Calculated properties

AgCuIn2Te4 (space group I-4), Pb substituting for In (site 1 of 2), 1 in 8; HSE06; highest spin magnetic moment among all atomic sites: 0.096 μB
(11-20) Cd2MgTe3 surface (space group P3m1), 9.3 Å slab; RPBE; ionization energy: 5.4 eV
Pt7TiSi8 (space group Pm); r²SCAN; cell parameter a: 8.243 Å; b-axis length: 3.584 Å; c-axis length: 8.248 Å
(010) AlGa2InP4 surface (space group Cm), 9.8 Å slab; r²SCAN; ionization energy: 5.7 eV
In8AsP3Sb4 (space group P3m1); PBE+D3(BJ) (remark: doubtful: it includes the strain energy of another functional's geometry); alloy formation enthalpy from the P3m1 parent compounds In2PSb and In2AsSb: -0.029 meV/atom
HInO2 (space group Pmn21), (100) surface, 8.2 Å film; HSE06@PBE; calculated energy gap: 3.2 eV; vs measured: HInO2 (Pmn21): optical gap 3.7 eV (at an unstated temperature, by diffuse reflectance, on a powder)
Fe4CrTi3S8 (space group P-3m1); PBE (remark: doubtful: the cell and its end members may not have kept one structure); alloy formation enthalpy from the P-3m1 parent compounds TiFeS2 and CrFeS2: 2.147 meV/atom
Ti2CN (space group Imm2); PBE (remark: doubtful); N(E) within ~0.4 eV of EF: 0.610 states/eV per atom
SnGeSi2O8 (space group Pm), Ta substituting for Sn, 1 in 4; SevenNet-0 (machine-learned potential); energy of substitution: -3.9 eV
TiZr2HfO8 (space group I-42m), Hf_Zr^{×}, periodic cell with 24 atoms; HSE06; calculated largest spacing between adjacent energy levels near the Fermi level: 5.100 eV; calculated E_LUMO − E_HOMO: 5.100 eV
NbTaAgLiO6 (space group C2); PBE; cell parameter a: 5.159 Å; b-axis length: 9.798 Å; c-axis length: 5.373 Å
TiNbGe2Si2 (space group C2), (100) surface, 8.5 Å film; PBE; E_vac − EF: 4.2 eV